Simulation summary

- trigonal CrCdTlCl6 (P312): SevenNet-0 (machine-learned potential) bulk modulus 20 GPa
- Ni8AuPdSn2 (P3m1): LDA (remark: doubtful: it includes the strain energy of another functional's geometry) formation energy from the elements -0.08 eV per atom
- cubic ReRbF6 (Fm-3m): r²SCAN (remark: doubtful: the average over energy may be far from the value at the Fermi level itself, and can even change the other way) DOS near E_F (about ±0.2 eV) 1.036 states/eV per atom
- triclinic C14H10Br4FeS9 (P-1), at a pressure of 4 GPa: r2SCAN+D3(BJ) maximum local spin moment 3.787 μ_B
- monoclinic Bi2Zr3YLa4Sb2 (C2): PET-OMat-S (machine-learned potential) formation energy from the elements -0.70 eV per atom
- kesterite ZnAg2SiS4, biaxially strained by -4.5% in the (001) plane, cell otherwise fixed: r²SCAN energy difference ΔE with respect to the unstrained lattice 46.00 meV/atom, average in-plane stress (σ_xx + σ_yy)/2 (tensile > 0) -8.682 GPa
- monoclinic ordered In0.875Al0.125N (Cm), at a pressure of 8 GPa: mBJ average electron effective mass 0.15 m_0
- tetragonal ordered Al0.8Ga0.2As (I-4): r²SCAN formation energy from the elements -0.60 eV per atom
- tetragonal Mo5W4Ta (P4/mmm): r²SCAN (remark: doubtful: the k-mesh, or the interpolation on it, may be too coarse) DOS near E_F (about ±0.2 eV) 0.572 states/eV per atom
- orthorhombic ordered Ta0.5Nb0.5B2 (Cmmm): GGA-PBEsol bulk modulus 311 GPa
- tetragonal Ni3Pt2Fe3Mn2 (P4/mmm): GGA-PBEsol (remark: doubtful) net spin moment 0.46 μB per atom
- B20 iron monosilicide: mBJ computed direct band gap 0.398 eV; vs experiment: smallest direct gap = 0.07 eV (cubic FeSi (B20), single crystal, 7 K, spectroscopic ellipsometry)
- triclinic Ge4RuP4 (P1), [100] axis strained uniaxially by -0.75%: r²SCAN volume 18.1 Å³ per atom
- cubic CuCoIrW (F-43m): WC mean Fermi speed 2.728 10⁵ m/s, spin polarisation of the electronic states near the Fermi level 57.58 %
- rhombohedral Al2Ga4InN7 (R3m): GGA-PBEsol directionally averaged hole effective mass (harmonic mean) 0.666 m_0
- TiFe4In (F-43m): PBEsol+DMFT largest persistent d-electron local moment in the paramagnet 1.042 μ_B, largest instantaneous d-shell moment m_inst 2.025 μ_B, mass enhancement m*/m 2.529